{"compound": "Ta", "space_group": "Im-3m", "system": "(001) surface, 13.3 Å film", "method": "DFT (PBEsol)", "DOS within ~0.2 eV of E_F [states/eV per atom]": 0.986}
{"compound": "tetragonal GeSi₃Sn₂", "space_group": "#119", "system": "(100) facet, hydrogen-terminated film, 6.2 Å thick", "method": "DFT-LDA", "ionization potential [eV]": 4.62}
{"compound": "orthorhombic Ge₂SSe", "space_group": "#26", "method": "SCAN", "remark": "doubtful: it includes the strain energy of another functional's geometry", "ΔE_f [eV/atom]": -0.22}
{"compound": "tetragonal MoO₅P", "space_group": "#85", "system": "v_P⁰, supercell size: 28 atoms", "method": "r2SCAN meta-GGA", "mean radial shift ⟨Δr⟩ of the defect's first neighbours (negative if inward) [Å]": 0.195, "maximum change in position of a host atom [Å]": 0.197}
{"compound": "KNaLi2Se2", "space_group": "P4mm", "system": "under +1% of biaxial strain in the (001) plane", "method": "DFT (PBE)", "unit-cell edge length a [Å]": 4.409, "unit-cell parameter c [Å]": 7.110}
{"compound": "trigonal Ge₂Se₂SnTe", "space_group": "#156", "system": "(112̄0) facet, film 8.3 angstroms in thickness", "method": "r2SCAN meta-GGA", "electron affinity [eV]": 4.06}
{"compound": "Hf5CN4", "space_group": "I4/m", "system": "(110) surface, 10.2 Å film", "method": "r2SCAN meta-GGA", "remark": "doubtful: it includes the strain energy of another functional's geometry", "specific surface energy [J/m^2]": 2.31}
{"compound": "tetragonal Pb₂Pd", "space_group": "#140", "system": "(101) facet, film 11.3 angstroms in thickness", "method": "PET-MAD-S 1.6 (machine-learned potential)", "specific surface energy [J/m^2]": 0.58}
{"compound": "cubic H₄Li₃Na", "space_group": "#221", "system": "v_Na⁰, supercell size: 32 atoms", "method": "r2SCAN meta-GGA", "mean radial shift ⟨Δr⟩ of the defect's first neighbours (negative if inward) [Å]": -0.015, "maximum change in position of a host atom [Å]": 0.111}
{"compound": "rhombohedral CHf₂N₃Zr₂", "space_group": "#166", "system": "Ta_Zr, 1 out of 8", "method": "rev-vdW-DF2", "DOS within ~0.4 eV of E_F [states/eV per atom]": 0.273}
{"compound": "tetragonal BeFeNi₂", "space_group": "#123", "system": "(110) facet, film 5.4 angstroms in thickness", "method": "DFT (PBE)", "electron work function [eV]": 4.76}
{"compound": "MoC", "system": "(11-20) film, about 7 Å thick, with Ge for the outermost C", "method": "r2SCAN meta-GGA", "electron work function [eV]": 4.71}
{"compound": "tetragonal InLa₂Ni₂", "space_group": "#127", "system": "(100) facet, film 15.0 angstroms in thickness", "method": "DFT (PBEsol)", "electron work function [eV]": 2.70}
{"compound": "tetragonal lithium orthoantimonate", "space_group": "#139", "system": "(100) facet, film 10.4 angstroms in thickness", "method": "MACE-MPA-0 (machine-learned potential)", "specific surface energy [J/m^2]": 0.50}
{"compound": "rhombohedral NiPt", "space_group": "#166", "system": "(112̄0) facet, film 8.0 angstroms in thickness", "method": "DFT (PBEsol)", "magnetic moment [μB/atom]": 0.57}
{"compound": "triclinic As₃BiIn₁₂P₆Sb₂", "space_group": "#1", "method": "HSE06 hybrid DFT", "remark": "doubtful: it includes the strain energy of another functional's geometry", "energy relative to the composition-weighted average of In₄P₂AsSb and In₄P₂AsBi in their Cm forms [meV/atom]": 3.192}
{"compound": "orthorhombic As₂Ge₂O", "space_group": "#36", "method": "DFT (PBE)", "ΔE_f [eV/atom]": -0.38}
{"compound": "fcc iridium", "method": "DFT (PBE)", "volume [Å³ per atom]": 14.5, "experiment": "volume = 14.15 Å³/atom (diffraction)"}
{"compound": "trigonal CNNbTa", "space_group": "#156", "method": "PET-OMAD-S (machine-learned potential)", "Voigt–Reuss–Hill shear modulus [GPa]": 172.1, "Young's modulus E in the Hill approximation [GPa]": 434.7, "elastic stiffness constant C11 [GPa]": 555.5, "elastic stiffness constant C12 [GPa]": 201.4, "elastic stiffness constant C13 [GPa]": 166.6, "elastic stiffness constant C33 [GPa]": 575.8}
{"compound": "B1 hafnium monocarbide", "system": "Hfᵢ⁰, supercell size: 32 atoms", "method": "DFT (PBE)", "DOS within ~0.4 eV of E_F [states/eV per atom]": 0.223}
{"compound": "columbite titania", "method": "MACE-MPA-0 (machine-learned potential)", "ΔE_f [eV/atom]": -3.17, "experiment": "TiO2 (phase not stated): formation enthalpy = -938.7 kJ/mol (298 K)"}
{"compound": "anti-Th3P4-type La₄Sb₃", "system": "v_La⁰, supercell size: 28 atoms", "method": "PBE+D4", "remark": "doubtful", "DOS within ~0.4 eV of E_F [states/eV per atom]": 0.810}
{"compound": "rhombohedral gallium(II) sulfide", "space_group": "#166", "system": "two-dimensional structure, 3 monolayers", "method": "PBE+D3(BJ)", "ionization potential [eV]": 5.74, "experiment": "GaS (P63/mmc): ionisation energy = 6.5 eV"}
{"compound": "TaWN2", "space_group": "Imm2", "system": "(100) surface, 7.3 Å film", "method": "DFT (PBEsol)", "electron work function [eV]": 4.29}